According to r²SCAN+rVV10, Rb2CaH2F2 [I4/mmm] has a V/N of 20 Å³/atom.
At the r2SCAN level, BaRuIrB2 [I-4m2] shows a V/N of 18 Å³/atom.
According to r²SCAN+rVV10, HgGa2SnAsP3 [Cm] has a V/N of 23 Å³/atom.
According to r²SCAN+rVV10, InHf2AsTe2 [P-3m1] has a V/N of 26 Å³/atom.
According to r2SCAN, K2Sn2O3 [I213] has a V/N of 21 Å³/atom. As measured, K2Sn2O3 (R-3m) has a volume of 21.28 Å³/atom (diffraction).
According to r2SCAN, YNbN2 [P6_3/mmc] has a V/N of 12 Å³/atom.
According to HSE06, tin sesquioxide (Sn2O3) [R-3] has a V/N of 19 Å³/atom.
At the r2SCAN level, HfZr2As3 [I4/mmm] shows a V/N of 20 Å³/atom.
At the HSE06+D3 level, PbI2 [Ibam] shows a V/N of 39 Å³/atom. As measured, PbI2 (R-3m) has a volume of 41.84 Å³/atom (diffraction).
At the r2SCAN level, Dy2Ru2GaSi3 [Amm2] shows a V/N of 18 Å³/atom.
At the PBEsol level, Sr15AcCr15AtO64 [P1] shows a V/N of 14 Å³/atom.
According to r²SCAN+rVV10, CoAlHfTe3 [P-3m1] has a V/N of 26 Å³/atom.
At the HSE06 level, nickel stannate (NiSnO3) [R32] shows a V/N of 11 Å³/atom.
At the r²SCAN+rVV10 level, RhCuAl2 [Cmme] shows a V/N of 13 Å³/atom.
At the r2SCAN level, Ag14RhI3F12 [C2/m] shows a V/N of 16 Å³/atom.
At the r²SCAN+rVV10 level, KAg3Ge4Si3S12 [P-43n] shows a V/N of 22 Å³/atom.
According to r2SCAN, TaNb2Au2C2 [R-3m] has a V/N of 14 Å³/atom.
At the r²SCAN+rVV10 level, AgCoTe4 [P2_1/c] shows a V/N of 24 Å³/atom.
At the r²SCAN+rVV10 level, Sr3Hf2O7 [Ccce] shows a V/N of 14 Å³/atom.
According to r2SCAN, LiSn4Se8 [C2/m] has a V/N of 26 Å³/atom.
According to HSEsol, Fe24TeS47 [Pm] has a V/N of 13 Å³/atom.
At the r2SCAN level, Heusler Ru2MnSi shows a V/N of 13 Å³/atom.
According to r²SCAN+rVV10, MoB6O12 [R-3] has a V/N of 13 Å³/atom.
According to r²SCAN+rVV10, Cs2HgSiTe4 [P-1] has a V/N of 41 Å³/atom.